Simulation summary

B3N2P (Imm2), +4.5% shear strain between [001] and [100] by GW (G₀W₀@PBE) → calculated minimum vertical band gap 1.763 eV
CoNiSnZn (#99), +2.4% (001) biaxial strain, out-of-plane dimension fixed by SCAN → density of electronic states g(E) within roughly 0.2 eV on either side of the Fermi level 0.477 states/eV per atom, spin polarization near the Fermi level -18.58 %, maximum local spin moment 1.459 μ_B
Au9InSn2 (#3) by PBE → calculated band gap Eg 0.00 eV
trigonal Te (P3121), -2% biaxial strain in the (0001) plane by PBE (remark: without LO-TO splitting) → highest optical phonon frequency at Γ 126 cm^-1; vs measured: unstrained Te (P3221): highest zone-centre phonon 141 cm⁻¹ (Raman at room temperature)
Si2GeO6 (C2) by GLLB-SC (remark: doubtful) → directionally averaged hole effective mass (harmonic mean) 3.723 m_0
AsCuZn (#216), -1% isotropic strain within the (001) plane by PET-MAD-S 1.6 (machine-learned potential) → strain energy per atom 0.491 meV per atom, direction-averaged in-plane stress σip (positive for tension) -0.500 GPa
CsCl-type PdZr by r2SCAN (remark: doubtful: the cell is unstable against strain in DFT) → elastic constant C11 138.9 GPa, elastic constant C12 153.5 GPa, elastic constant C44 30.40 GPa
AlGaSbAs (Cm) by LAK → directionally averaged hole effective mass (harmonic mean) 0.174 m_0